[r²SCAN+U] Ca4MnO5 (space group C2/m): modulus of rigidity (G) = 76 GPa, modulus of elasticity = 190 GPa
[r2SCAN meta-GGA] Y3Ru (space group Pnma): modulus of rigidity (G) = 28 GPa, modulus of elasticity = 73 GPa
[r²SCAN+U] Li5Mn3Ti2O10 (space group P-1): modulus of rigidity (G) = 71 GPa, modulus of elasticity = 178 GPa
[r2SCAN meta-GGA] Nb5Ge4 (space group Pnma): modulus of rigidity (G) = 73 GPa, modulus of elasticity = 192 GPa
[r2SCAN meta-GGA] Ti4CuO2 (space group Cmcm): modulus of rigidity (G) = 95 GPa, modulus of elasticity = 245 GPa
[r2SCAN meta-GGA] MnCo6Al5 (space group Cmmm): modulus of rigidity (G) = 114 GPa, modulus of elasticity = 283 GPa
[r2SCAN meta-GGA] Ta2WRe (space group Fm-3m): modulus of rigidity (G) = 126 GPa, modulus of elasticity = 328 GPa
[r²SCAN+U] tetragonal copper(II) chromite (space group I4_1/amd): modulus of rigidity (G) = 83 GPa, modulus of elasticity = 218 GPa
[r2SCAN meta-GGA] Ti6GaC4 (space group Cmcm): modulus of rigidity (G) = 142 GPa, modulus of elasticity = 344 GPa
[r2SCAN meta-GGA] RhPt3 (space group I4/mmm): modulus of rigidity (G) = 90 GPa, modulus of elasticity = 242 GPa; vs experiment: RhPt3 (alloy, Fm-3m): Young's modulus 201.3 GPa (compiled from Darling)
[r2SCAN meta-GGA] TaVP (space group Pnma): modulus of rigidity (G) = 126 GPa, modulus of elasticity = 321 GPa
[r2SCAN meta-GGA] K2NaCl3 (space group P-3m1): modulus of rigidity (G) = 12 GPa, modulus of elasticity = 29 GPa
[r2SCAN meta-GGA] Ru2O5 (space group C2/c): modulus of rigidity (G) = 97.2 GPa, modulus of elasticity = 245 GPa
[r²SCAN+rVV10] ordered CdTe0.25S0.75 (space group Pmn2_1): modulus of rigidity (G) = 15 GPa, modulus of elasticity = 41.3 GPa
[r2SCAN meta-GGA] AgAu (space group R-3m): modulus of rigidity (G) = 27 GPa, modulus of elasticity = 75 GPa
[r2SCAN meta-GGA] rocksalt lutetium bismuthide (space group Fm-3m): modulus of rigidity (G) = 40 GPa, modulus of elasticity = 99 GPa
[r²SCAN+rVV10] SnSbSe (space group C2/m): modulus of rigidity (G) = 12 GPa, modulus of elasticity = 32 GPa
[r²SCAN+rVV10] HfMoP (space group P-62m): modulus of rigidity (G) = 132 GPa, modulus of elasticity = 330 GPa
[r2SCAN meta-GGA] YTiSi (space group P4/nmm): modulus of rigidity (G) = 61 GPa, modulus of elasticity = 150 GPa
[r2SCAN meta-GGA] Ni3PdSi4 (space group P2_1/m): modulus of rigidity (G) = 81 GPa, modulus of elasticity = 211 GPa
[r²SCAN+U] CaCu3Ge4O12 (space group Im-3): modulus of rigidity (G) = 140 GPa, modulus of elasticity = 351 GPa
[r2SCAN meta-GGA] Mg2SnN (space group P6_3/mmc): modulus of rigidity (G) = 27 GPa, modulus of elasticity = 73 GPa
[DFT (PBEsol)] LaCo2Ga (space group Pmma): modulus of rigidity (G) = 39 GPa, modulus of elasticity = 103 GPa
[r²SCAN+U] Li4Fe3GaO8 (space group R-3m): modulus of rigidity (G) = 80 GPa, modulus of elasticity = 201 GPa
[r2SCAN meta-GGA] TiPd2Al3 (space group P4/mmm): modulus of rigidity (G) = 66 GPa, modulus of elasticity = 174 GPa
[r2SCAN meta-GGA] G-phase Ti6Ni7Al16: modulus of rigidity (G) = 103 GPa, modulus of elasticity = 250 GPa
[r²SCAN+rVV10] CdInAsS (space group R3m): modulus of rigidity (G) = 23 GPa, modulus of elasticity = 61 GPa
[r²SCAN+D4] Hf2Bi (space group C2/m): modulus of rigidity (G) = 55 GPa, modulus of elasticity = 140 GPa
[r²SCAN+rVV10] La2NiGa (space group P2_1/m): modulus of rigidity (G) = 18 GPa, modulus of elasticity = 49 GPa
[r2SCAN meta-GGA] Sc2SnSb (space group R-3m): modulus of rigidity (G) = 20 GPa, modulus of elasticity = 55 GPa
[r2SCAN meta-GGA] Mn3FeGe2 (space group Ibam): modulus of rigidity (G) = 30 GPa, modulus of elasticity = 81 GPa
[r2SCAN meta-GGA] C2N2 (space group Pbca): modulus of rigidity (G) = 3 GPa, modulus of elasticity = 7 GPa